Computed values

When calcium tantalum oxynitride (space group Pmc21, No. 26) is calculated with r²SCAN0, the formation energy from the elements is -2.69 eV/atom.

We ran vdW-DF-cx on cubic CsSnCl3 (space group Pm-3m) and found that its formation energy from the elements is -1.60 eV/atom.

When Heusler InTiNi2 is calculated with r²SCAN, the formation energy from the elements is -0.37 eV/atom. Experimentally, it has a formation enthalpy of -114 kJ/mol (by high-temperature direct reaction calorimetry).

When PtLa (space group Cmcm, No. 63) is calculated with optB86b-vdW, the formation energy from the elements is -1.19 eV/atom. In experiments on PtLa (Cmcm), the formation enthalpy is -199 kJ/mol (298 K, high temperature calorimetry).

We ran HSE06 on K2Sn2S5 (space group C2/c) and found that its formation energy from the elements is -0.84 eV/atom.

We ran HSE06 on cubic lanthanum oxide (space group Ia-3, No. 206) and found that its formation energy from the elements is -3.53 eV/atom. Experiment gives La2O3 (A-type hexagonal, P-3m1) a formation enthalpy of -1793.7 kJ/mol.

We ran r²SCAN-L on β-germanium disulfide (space group P21/c, No. 14) and found that its formation energy from the elements is -0.38 eV/atom. Measurements on it find a formation enthalpy of -125 kJ/mol (at 298 K, by fluorine bomb calorimetry).

We ran r²SCAN+D3 on cubic barium titanate (space group Pm-3m, No. 221) and found that its formation energy from the elements is -3.45 eV/atom. In experiments on BaTiO3 (P4mm), the formation enthalpy is -1647 kJ/mol (298 K).